vanadium(III) oxyfluoride (VOF) in Pca21 by r2SCAN -> largest site-resolved magnetic moment 1.54 Bohr magnetons, saturation magnetisation μ_0M_s 0.72 T, E(lowest non-FM order) − E(FM) 4 meV per magnetic atom
BiMn3Na3P2 in Pmmn by r2SCAN+rVV10 -> largest site-resolved magnetic moment 3.86 Bohr magnetons, saturation magnetisation μ_0M_s 0.00 T, E(lowest non-FM order) − E(FM) -444.9 meV per magnetic atom
cobalt metastannate (CoSnO3) in R3c by r2SCAN -> largest site-resolved magnetic moment 2.50 Bohr magnetons, saturation magnetisation μ_0M_s 0.00 T, E(lowest non-FM order) − E(FM) -30 meV per magnetic atom
CrBS3 in R-3c by r2SCAN -> largest site-resolved magnetic moment 2.67 Bohr magnetons, saturation magnetisation μ_0M_s 0.00 T, E(lowest non-FM order) − E(FM) -35 meV per magnetic atom
CoGeZn in Cmce by r2SCAN -> largest site-resolved magnetic moment 0.99 Bohr magnetons, saturation magnetisation μ_0M_s 0.00 T, modulus of the electron spin polarization P(E_F) 0.0 %, E(lowest non-FM order) − E(FM) -5.7 meV per magnetic atom
cubic lanthanum chromite by r2SCAN+U -> largest site-resolved magnetic moment 2.31 Bohr magnetons, saturation magnetisation μ_0M_s 0.00 T, E(lowest non-FM order) − E(FM) -128 meV per magnetic atom; vs experiment: LaCrO3 (Pnma): ordered moment = 2.45 μB (for Cr, 4.2 K)
AsMnO7V in P1 by r2SCAN+U -> largest site-resolved magnetic moment 2.54 Bohr magnetons, saturation magnetisation μ_0M_s 0.00 T, E(lowest non-FM order) − E(FM) -4 meV per magnetic atom
Ag3Cr2F12 in P-3 by r2SCAN+U -> largest site-resolved magnetic moment 2.22 Bohr magnetons, saturation magnetisation μ_0M_s 0.10 T
CoF3Na in R3c by r2SCAN+U -> largest site-resolved magnetic moment 2.63 Bohr magnetons, saturation magnetisation μ_0M_s 0.00 T, E(lowest non-FM order) − E(FM) -28 meV per magnetic atom; vs experiment: CoF3Na (Pnma): ordered moment = 2.89 μB (for Co, 4 K, powder neutron diffraction)
Fe8Ge3O16 in Cm by r2SCAN+U -> largest site-resolved magnetic moment 3.96 Bohr magnetons, saturation magnetisation μ_0M_s 0.00 T, E(lowest non-FM order) − E(FM) -76 meV per magnetic atom
CrF6K2Mg in P4/mmm by r2SCAN -> largest site-resolved magnetic moment 3.11 Bohr magnetons, saturation magnetisation μ_0M_s 0.00 T, E(lowest non-FM order) − E(FM) -8 meV per magnetic atom
F6MoRh in R-3 by r2SCAN+U (remark: the magnetic order is undecided) -> largest site-resolved magnetic moment 1.74 Bohr magnetons, saturation magnetisation μ_0M_s 0.34 T, E(lowest non-FM order) − E(FM) 0.0 meV per magnetic atom
CaF6HgPd in R-3 by r2SCAN -> largest site-resolved magnetic moment 1.41 Bohr magnetons, saturation magnetisation μ_0M_s 0.00 T, E(lowest non-FM order) − E(FM) -5 meV per magnetic atom
LaCoAlCmO6 in Pm by r2SCAN+U (remark: the magnetic order is undecided) -> largest site-resolved magnetic moment 6.46 Bohr magnetons, saturation magnetisation μ_0M_s 0.75 T, E(lowest non-FM order) − E(FM) 0.0 meV per magnetic atom
GdTe6Ti3 in C2/m by r2SCAN+rVV10 -> largest site-resolved magnetic moment 7.02 Bohr magnetons, saturation magnetisation μ_0M_s 0.00 T, E(lowest non-FM order) − E(FM) -1.8 meV per magnetic atom
CoCs3CuO4 in Immm by r2SCAN -> largest site-resolved magnetic moment 2.89 Bohr magnetons, saturation magnetisation μ_0M_s 0.00 T, E(lowest non-FM order) − E(FM) -33 meV per magnetic atom